Compound & Symmetry & System & Functional & Remark & Phonon-limited basal-plane resistivity at 300 K [μΩ·cm] & Phonon-induced electrical resistivity in the c direction at 300 K [μΩ·cm] & Electron-phonon coupling strength λ & Mean free path of electrons at 300 K [nm] & measured \\
\hline
HfZrInN & P$\bar{3}$m1, trigonal & - & r²SCAN & - & 25.68 & 42.62 & 0.440 & 7.111 & - \\
Ta$_2$SiP & P4mm, tetragonal & fixed W$_2$SiP cell & r²SCAN & - & 15.24 & 46.48 & 0.436 & 6.585 & - \\
ZrWIr$_6$ & P4/mmm, tetragonal & - & r²SCAN & - & 9.260 & 9.102 & 0.238 & 17.48 & - \\
Sn3C & R-3m & - & GGA-PBEsol & - & 21.55 & 28.74 & 1.260 & 4.478 & - \\
ZnLaSn & P4/nmm, tetragonal & - & r²SCAN & - & 42.35 & 70.54 & 0.529 & 4.182 & - \\
Hf2N & P-3m1 & - & r²SCAN & - & 44.51 & 38.24 & 0.610 & 3.186 & - \\
NbGa3 & I4/mmm & +1.6% uniaxial strain along [001], other dimensions held & r²SCAN & doubtful & 26.44 & 26.80 & 0.119 & 26.84 & - \\
NbAsP & P4/nmm, tetragonal & fixed HfAsP cell & r²SCAN & - & 44.46 & 117.5 & 0.841 & 2.781 & - \\
La$_3$GeS$_2$ & P$\bar{3}$m1, trigonal & - & r²SCAN & - & 53.71 & 44.61 & 0.407 & 5.235 & - \\
CaPdZnGa & R3m, rhombohedral & - & r²SCAN & - & 21.22 & 110.7 & 0.900 & 4.458 & - \\
Pd$_5$InP & P4/mmm, tetragonal & - & GGA-PBEsol & - & 14.07 & 8.384 & 0.113 & 28.49 & - \\
ScSbTe & P4/nmm, tetragonal & - & GGA-PBEsol & - & 14.05 & 69.86 & 0.340 & 8.794 & - \\
Y$_4$Zr & I4/m, tetragonal & - & r²SCAN & - & 95.65 & 98.92 & 0.626 & 2.104 & - \\
SrCo$_2$Ge$_2$ & I4/mmm, tetragonal & - & GGA-PBEsol & - & 21.85 & 11.87 & 0.181 & 12.17 & - \\
TiVB4 & P6/mmm & 2 + 2 superlattice & r²SCAN & - & 10.42 & 14.28 & 0.281 & 11.40 & - \\
lanthanum aluminum germanide (LaAlGe) & P6/mmm, hexagonal & - & r²SCAN & - & 50.72 & 64.13 & 0.464 & 5.850 & LaAlGe (body-centred tetragonal, LaPtSi type, I41md): resistivity = 68 μΩ cm (single crystal, 300 K) \\
YZrInGa & P4mm, tetragonal & fixed ScZrInGa cell & GGA-PBEsol & - & 23.63 & 71.50 & 0.553 & 5.332 & - \\
Nb$_2$Ta$_4$Mo$_3$ & P$\bar{3}$m1, trigonal & fixed Nb$_2$W$_4$Mo$_3$ cell & GGA-PBEsol & - & 8.509 & 9.326 & 0.488 & 7.580 & - \\
delafossite PdCoO$_2$ & R$\bar{3}$m, rhombohedral & - & GGA-PBEsol & - & 2.960 & 448.0 & 0.053 & 48.20 & resistivity = 2 μΩ cm (delafossite, in the basal plane, 298 K), resistivity = 1070 μΩ cm (single crystal, along c, 300 K) \\
RuNi3Si8 & Pm-3m & +2.4% biaxial strain in the (001) plane & GGA-PBEsol & - & 13.78 & 14.29 & 0.249 & 15.37 & - \\
CaNiCuSi & P$\bar{6}$m2, hexagonal & - & r²SCAN & - & 7.441 & 63.50 & 0.275 & 11.52 & - \\
Mg$_4$PdAl & I422, tetragonal & - & r²SCAN & - & 8.220 & 8.488 & 0.262 & 17.88 & - \\
AuAg & I4$_1$/amd, tetragonal & - & r²SCAN & - & 3.392 & 2.609 & 0.183 & 32.30 & - \\
TiNbMoSi & P4mm, tetragonal & fixed TiNbMoGa cell & r²SCAN & - & 38.39 & 55.77 & 0.609 & 3.108 & - \\
CaPdAgGa & R3m & - & r²SCAN & - & 13.63 & 49.12 & 0.634 & 6.062 & - \\
YScSe$_2$ & R3m, rhombohedral & - & r²SCAN & doubtful & 51.13 & 98.45 & 0.169 & 9.460 & - \\
NbIrGa & P$\bar{6}$2m, hexagonal & - & r²SCAN & - & 67.79 & 40.58 & 0.579 & 5.096 & - \\
TaNb$_2$Au$_3$ & P4/mmm, tetragonal & fixed TaNb$_2$Rh$_3$ cell & r²SCAN & - & 8.845 & 14.30 & 0.389 & 9.064 & - \\
C40 tantalum disilicide & P6$_4$22, hexagonal & - & GGA-PBEsol & - & 40.16 & 22.41 & 0.380 & 7.649 & resistivity = 40.1 μΩ cm (CrSi2 type, single crystal, in the basal plane, 298 K), resistivity = 20.2 μΩ cm (CrSi2 type, single crystal, along c, 298 K) \\
Cu$_5$InTe & P4/mmm, tetragonal & fixed Ni$_5$InTe cell & GGA-PBEsol & - & 8.977 & 14.31 & 0.224 & 15.23 & - \\
MgYAu$_2$ & P6$_3$/mmc, hexagonal & - & GGA-PBEsol & - & 19.49 & 21.85 & 0.428 & 6.386 & - \\
Sc$_4$ZrRh & P4/mmm, tetragonal & - & r²SCAN & - & 62.98 & 154.9 & 0.604 & 2.339 & - \\